Task: estimate the PBEsol result for Ba2Ir2CuRhB4 in C222, No. 21.
Answer: V/N 16.8 A^3/atom

Q: What does HSE06 give for stannite Cu2HgGeS4 in I-42m, No. 121 (-0.5% (110) biaxial strain)?
A: The V/N is 20.1 A^3/atom.
Measurements on unstrained Cu2HgGeS4 (I-42m) find a volume of 19.84 Å³/atom (diffraction).

Task: estimate the TM result for β-Cu2HgI4 in I-42m (-1.5% uniaxial strain along [001]).
Answer: V/N 31.5 A^3/atom
As measured, unstrained Cu2HgI4 (I-42m) has a volume of 32.45 Å³/atom (diffraction).

Task: estimate the PBEsol result for InBSb2 in P-4m2, No. 115.
Answer: V/N 25.3 A^3/atom

Task: estimate the LDA result for Ba2SrO3 in Cmcm, No. 63.
Answer: V/N 18.3 A^3/atom

Task: estimate the r²SCAN+rVV10 result for chalcopyrite CdSnAs2 in I-42d.
Answer: V/N 28.0 A^3/atom

Task: estimate the r2SCAN result for ordered Si0.5Ge0.5 in Pmma, No. 51.
Answer: V/N 21.4 A^3/atom

Task: estimate the SG4 result for Cd6Se3TeS2 in P31m, No. 157.
Answer: V/N 27.9 A^3/atom